{"formula": "La2FeAlO6", "sg": "I4/m, #87", "case": "+3% (110) biaxial strain", "xc": "DFT-PBE", "remark": "doubtful: the cells may be in different spin or electronic states, so their differences needn't come from the stated change", "density ρ [g cm⁻³]": 6.296, "average nearest-neighbor distance ⟨dNN⟩ [angstrom]": 2.053, "minimum first-shell distance around Fe [angstrom]": 2.005, "longest Fe–neighbour distance in the first coordination sphere [angstrom]": 2.077, "out-of-plane strain normal to (110) [%]": -0.719}
{"formula": "ordered Hf0.5Zr0.5N", "sg": "P-6m2, #187", "xc": "PW91", "DOS within ~0.2 eV of EF [states/eV per atom]": 0.271, "⟨vF⟩ [10⁵ m/s]": 4.687}
{"formula": "G-phase Zr6Co7Al16", "xc": "EAM (force field)", "volume [Å^3/atom]": 16.3}
{"formula": "OsCoSb4", "sg": "P2/m, #10", "case": "+2% (001) biaxial strain", "xc": "DFT (LDA)", "volume [Å^3/atom]": 20.8}
{"formula": "Ge2InSbTe5", "sg": "Cm", "case": "+4.5% biaxial strain in the (100) plane", "xc": "DFT-PBE", "unit-cell parameter a [angstrom]": 13.47, "lattice constant b [angstrom]": 6.365, "unit-cell edge length c [angstrom]": 10.22, "density ρ [g cm⁻³]": 5.301, "average nearest-neighbor distance ⟨dNN⟩ [angstrom]": 2.793, "minimum first-shell distance around Ge [angstrom]": 2.730, "lab value": "unstrained Ge2InSbTe5 (trigonal, P-3m1): density = 6.4356 g/cm³ (X-ray density from lattice parameters)"}
{"formula": "rhombohedral BiFeO3", "case": "uniaxial strain ε = +2% along [0001]", "xc": "MACE-MPA-0 (machine-learned potential)", "volume [Å^3/atom]": 13.3, "lab value": "unstrained BiFeO3 (R3c): volume = 12.40 Å³/atom (10 K, diffraction)"}
{"formula": "TiSiO4", "sg": "Cmmm, #65", "case": "+1.6% (001) biaxial strain", "xc": "DFT-PBE", "volume [Å^3/atom]": 9.6}
{"formula": "MgSnO2", "sg": "Pm", "case": "at 2.5 GPa", "xc": "PBE+D3(BJ)", "unit-cell parameter a [angstrom]": 4.820, "lattice constant b [angstrom]": 3.423, "unit-cell edge length c [angstrom]": 10.89, "density ρ [g cm⁻³]": 4.856, "average nearest-neighbor distance ⟨dNN⟩ [angstrom]": 2.031, "minimum first-shell distance around O [angstrom]": 1.966}